Calculated properties

Task: estimate the SevenNet-0 (machine-learned potential) result for tetragonal TaIrCoAl in P4mm, #99.
Answer: elastic stiffness coefficient c44 56.03 GPa, ν (Hill average) 0.431, longitudinal sound velocity vl (polycrystalline) 5.018 km/s, transverse wave speed cT in a polycrystalline solid 1.750 km/s and Debye temperature derived from elastic moduli 247.3 K

Q: What does PET-OMat-S (machine-learned potential) give for trigonal Cd3Hg3S5Te in P3m1, #156?
A: The elastic stiffness coefficient c44 is 13.75 GPa, the ν (Hill average) is 0.352, the longitudinal sound velocity vl (polycrystalline) is 3.335 km/s, the transverse wave speed cT in a polycrystalline solid is 1.594 km/s and the Debye temperature derived from elastic moduli is 175.6 K.

When InP (F-43m) is measured, the Poisson's ratio is 0.292 (isotropic average of measured elastic constants), the nanoindentation hardness is 5.1 GPa and the longitudinal speed of sound is 4.99 km/s. When InP (zincblende, F-43m) is measured, the transverse speed of sound is 3.1 km/s (300 K) and the Debye temperature is 321 K (0 K).
Task: estimate the CHGNet 0.3.0 (machine-learned potential) result for WZ InP.
Answer: elastic stiffness coefficient c44 13.16 GPa, ν (Hill average) 0.370, empirical Vickers hardness estimate 1.714 GPa, longitudinal sound velocity vl (polycrystalline) 3.466 km/s, transverse wave speed cT in a polycrystalline solid 1.574 km/s and Debye temperature derived from elastic moduli 177.4 K

Measurements on TiN (Fm-3m) find a C44 of 170 GPa (cubic), a Poisson's ratio of 0.22, a longitudinal speed of sound of 9.4 km/s (Brillouin scattering), a transverse speed of sound of 5.72 km/s (Brillouin scattering) and a Debye temperature of 636 K (B1, calorimetric, computed per mole of metal atoms only, low-temperature specific heat).
Q: What does LDA give for rock salt TiN in Fm-3m, #225?
A: The elastic stiffness coefficient c44 is 177.2 GPa, the ν (Hill average) is 0.229, the longitudinal sound velocity vl (polycrystalline) is 10.33 km/s, the transverse wave speed cT in a polycrystalline solid is 6.128 km/s and the Debye temperature derived from elastic moduli is 967.6 K.